Calculated properties

We ran MEAM (force field) on CSi₇ (R3) (-1.5% uniaxial strain along [11-20]) and found that its mean atomic volume is 15.6 Å^3/atom. We ran r²SCAN on InSc₂N₃ (P3̄m1) and found that its mean atomic volume is 11.9 Å^3/atom. We ran GGA-PBE on W₂MoS₉ (Cmmm) (at 4.5 GPa) and found that its mean atomic volume is 26.4 Å^3/atom. When A15 Ta₃Si (+3% uniaxial strain along [110]) is calculated with GGA-PBE, the mean atomic volume is 17.0 Å^3/atom. We ran MACE-MPA-0 (machine-learned potential) on lutetium orthoniobate (LuNbO₄) (P4̄m2) (at 4 GPa) and found that its mean atomic volume is 11.0 Å^3/atom. When Pb₂LaTaO₆ (Pmm2) (at 1.5 GPa) is calculated with MACE-MPA-0 (machine-learned potential), the mean atomic volume is 17.5 Å^3/atom. When Mn₂Ni₂N (Cmmm) (at 6 GPa) is calculated with MACE-MPA-0 (machine-learned potential), the mean atomic volume is 10.6 Å^3/atom. When fcc elemental silver (at 2.5 GPa) is calculated with EAM (force field), the mean atomic volume is 16.7 Å^3/atom. Experiment gives Ag (Fm-3m) at ambient pressure a volume of 17.06 Å³/atom (diffraction). When MnB2 (P6/mmm) (-1.5% biaxial strain in the (0001) plane) is calculated with GGA-PBEsol, the mean atomic volume is 7.3 Å^3/atom. Experiment gives unstrained MnB2 (P6/mmm) a volume of 7.93 Å³/atom (diffraction). When orthorhombic lanthanum dititanate (Cmc2₁) is calculated with GGA-PBEsol, the mean atomic volume is 12.4 Å^3/atom. In the lab, La2Ti2O7 (P21) shows a volume of 12.65 Å³/atom (diffraction). When cubic titanium(IV) sulfide (+0.75% biaxial strain in the (001) plane) is calculated with GFN1-xTB (tight binding), the mean atomic volume is 18.9 Å^3/atom. In experiments on unstrained TiS2 (C2/m), the volume is 39.12 Å³/atom (diffraction). We ran GGA-PBEsol on ordered In₀.₈Al₀.₂P₀.₂Sb₀.₈ (P4mm) and found that its mean atomic volume is 25.8 Å^3/atom. We ran r²SCAN on gold (Au) (Fm3̄m) and found that its mean atomic volume is 17.8 Å^3/atom. When Au (Fm-3m) is measured, the volume is 16.88 Å³/atom (293 K, diffraction). We ran r²SCAN+rVV10 on Ga₃NP₂ (P3m1) and found that its mean atomic volume is 17.1 Å^3/atom. When ordered Hf₀.₂₅Zr₀.₇₅O₂ (C222) is calculated with r²SCAN, the mean atomic volume is 14.2 Å^3/atom. When LiLuCrO₄ (P4/nmm) is calculated with PBE+U, the mean atomic volume is 11.3 Å^3/atom.